First-principles data

1. cubic Ti-Mo-Nb-Ir compound TiMoNbIr [F4̄3m, #216], on the lattice of TiTaNbIr: r²SCAN average nearest-neighbor distance 2.758 Å, mean distance between the molybdenum site and the 8 closest atoms 2.758 Å
2. monoclinic In₃AlNSb₃ [Cm, #8]: HSE06 volume 25.1 Å³/atom
3. rhombohedral B₇N₆Sb [R3m, #160]: PET-OMat-S (machine-learned potential) enthalpy of formation -0.65 eV/atom
4. ScCa2BiO6 [R3], +3.38% shear strain between [0001] and [11-20]: r²SCAN static k value 16.4
5. hexagonal Ti-Ag-Ni-Al compound Ti₂AgNiAl₂ [P6̄m2, #187]: PBEsol lowest ω_opt(Γ) (< 0 if imaginary) 92.31 cm^-1
6. elpasolite Cs2NaLuBr6 [Fm-3m]: PBEsol average electronic part of the relative permittivity 3.208, mean long-wavelength refractive index 1.791, birefringence n∥ − n⊥ relative to the optic axis 0.000
7. SrZrAu2 [P4/mmm], on the lattice of SrZrPd2: r²SCAN (remark: without LO-TO splitting) highest Γ-point phonon frequency 171 cm^-1
8. orthorhombic Ag₂HgSiS₂Se₂ [Fmm2, #42]: r²SCAN (remark: without LO-TO splitting) highest Γ-point phonon frequency 480 cm^-1
9. Ca2Pd4SiGeAs2 [Amm2]: HSE06 density of electronic states g(E) within roughly 0.2 eV on either side of the Fermi level 0.318 states/eV per atom
10. cubic germania [Pa3̄, #205]: PET-OMAD-S (machine-learned potential) longitudinal sound velocity vl (polycrystalline) 8.322 km/s, polycrystalline shear wave velocity 4.763 km/s, Debye characteristic temperature from elastic data 765.8 K; vs observed: GeO2 (amorphous): longitudinal speed of sound 3.61 km/s (290 K); GeO2 (rutile, P42/mnm): transverse speed of sound 4.9 km/s (298 K), Debye temperature 773.3 K (293 K, from elastic constants, Hill average of single-crystal elastic constants, ultrasonic pulse)
11. tetragonal CsRb₂KH₄ (cesium rubidium potassium hydride) [P4/mmm, #123], -3% biaxial strain in the (001) plane: HSE06 (remark: without LO-TO splitting) highest Γ-point phonon frequency 701 cm^-1
12. tetragonal LaIrGe₃ (lanthanum iridium germanide) [I4mm, #107]: r2SCAN+rVV10 density of electronic states g(E) within roughly 0.2 eV on either side of the Fermi level 0.275 states/eV per atom
13. C15 TaV₂ [Fd3̄m, #227]: HSE06 volume 14.8 Å³/atom; vs observed: volume 15.29 Å³/atom (diffraction)
14. cubic sodium thioarsenate [I4̄3m, #217]: r2SCAN+D4 volume 21.3 Å³/atom
15. monoclinic Ba₂La₂Ag₂SeS₅ [Cm, #8]: HSE06 calculated band gap 2.15 eV
16. ZrNi2Cu [I-4m2]: PBEsol direction-averaged resistivity scaling figure of merit (ρ0λ) 15.29 10⁻¹⁶ Ω m², basal-plane ρλ 11.98 10⁻¹⁶ Ω m², ρ0 × λ (∥ c) 34.16 10⁻¹⁶ Ω m², Hill-averaged Poisson ratio 0.327, longitudinal sound velocity vl (polycrystalline) 5.565 km/s, polycrystalline shear wave velocity 2.822 km/s
17. TaNi [P4/mmm], on the lattice of TaPd: r2SCAN+rVV10 unscreened plasma frequency along c 5.473 eV, direction-averaged resistivity scaling figure of merit (ρ0λ) 7.454 10⁻¹⁶ Ω m², basal-plane ρλ 6.868 10⁻¹⁶ Ω m², ρ0 × λ (∥ c) 8.986 10⁻¹⁶ Ω m²
18. KRhTe2 [R-3m]: PET-OMat-S (machine-learned potential) volume 28.8 Å³/atom
19. monoclinic In-Sn compound In₅Sn [C2/m, #12]: HSE06 calculated band gap 0.00 eV
20. MoSnO4 [P213]: r2SCAN+rVV10 me* 4.43 m_e
21. rhombohedral Na₃Ag₃Sb₂ (sodium silver antimonide) [R3̄m, #166]: vdW-DF2 B0 23 GPa
22. VWIrAu [Pmmm]: MS0 density of electronic states g(E) within roughly 0.2 eV on either side of the Fermi level 0.562 states/eV per atom, average electron speed at the Fermi level 4.417 10⁵ m/s
23. SrPb5S6 [C2/m], at 1.5 GPa: AM05 calculated band gap 1.01 eV
24. rhombohedral CdIn₄As₄Se [R3m, #160]: PBEsol lowest ω_opt(Γ) (< 0 if imaginary) 28.68 cm^-1, average κL at 300 K 10.14 W m-1 K-1, κ_lat ⊥ c at 300 K 10.98 W m-1 K-1, lattice thermal conductivity (κxx + κyy + κzz)/3 at 300 K with one isotope per element 10.21 W m-1 K-1
25. TiPtAu2 [Cmcm]: PBEsol density of electronic states g(E) within roughly 0.2 eV on either side of the Fermi level 0.728 states/eV per atom, isotropic shear modulus μ (Hill approximation) 64.33 GPa, polycrystalline Young's modulus (Hill) 174.3 GPa, Hill-averaged Poisson ratio 0.355, longitudinal sound velocity vl (polycrystalline) 4.147 km/s, polycrystalline shear wave velocity 1.968 km/s
26. rhombohedral Mg₂HgZn₂Te₅ (magnesium mercury zinc telluride) [R3m, #160]: PET-OMAD-S (machine-learned potential) enthalpy of formation -0.50 eV/atom
27. orthorhombic InGa₂Al₂P₅ (indium gallium aluminum phosphide) [Imm2, #44]: PET-OMAD-S (machine-learned potential) isotropic shear modulus μ (Hill approximation) 39.73 GPa, polycrystalline Young's modulus (Hill) 101.7 GPa, Hill-averaged Poisson ratio 0.280, empirical Vickers hardness estimate 5.999 GPa, longitudinal sound velocity vl (polycrystalline) 5.987 km/s, polycrystalline shear wave velocity 3.309 km/s
28. cubic Rh-Ga compound Rh₃Ga [Pm3̄m, #221]: LDA lowest ω_opt(Γ) (< 0 if imaginary) 143.0 cm^-1
29. tetragonal CsKNa₂Se₂ (cesium potassium sodium selenide) [P4mm, #99]: PBEsol+D3 calculated band gap 1.85 eV
30. tetragonal osmium(VIII) oxide [I4̄2m, #121], at 6 GPa: DSH calculated smallest direct gap 5.971 eV
31. Na3VS2Se2 [Cmm2]: r²SCAN me* 3.03 m_e
32. tetragonal Ti-Ir-Zn compound Ti₄IrZn₃ [P4/mmm, #123]: r²SCAN density of electronic states g(E) within roughly 0.2 eV on either side of the Fermi level 0.738 states/eV per atom